First-principles data

Formula	Space group	System	Method	Remark	Resistivity at 300 K [μΩ cm]	experiment
YS	Fm-3m	on the lattice of YSe	PBEsol	doubtful	77.8	-
rock-salt NbC	Fm$\bar{3}$m	+1.2% uniaxial strain along [110]	PBEsol	-	18.7	unstrained NbC (Fm-3m): resistivity 50 μΩ cm (before irradiation)
C3 Nb2 Ta1	P$\bar{3}$m1	-	PBEsol	-	19.1	-
Hf2 N3 Ta1	P$\bar{6}$m2	on the lattice of TaNb2N3	PBEsol	-	25.3	-
C1 Mo1 W1	I$\bar{4}$m2	-	PBEsol	-	21.6	-
Hf1 Mo1 Si1	P3m1	-	PBEsol	-	42.7	-
Mg1 Sc1	Pm$\bar{3}$m	on the lattice of ScAg	r2SCAN	-	21.7	-
C1 Hf2 P1	P$\bar{3}$m1	-	PBEsol	-	84.0	-
rock-salt ScSb	Fm-3m	-	r2SCAN	-	16.8	-
rock-salt ScP	Fm$\bar{3}$m	-	PBEsol	-	12.3	-
B6 Y1	Pm$\bar{3}$m	at 7.5 GPa	r2SCAN	-	31.6	B6 Y1 (Pm-3m) at ambient pressure: resistivity 40.5 μΩ cm (polycrystal, 295 K)
B2 RuAl	Pm$\bar{3}$m	-	PBEsol	-	6.7	resistivity 14.3 μΩ cm (polycrystal, 300 K, van der Pauw)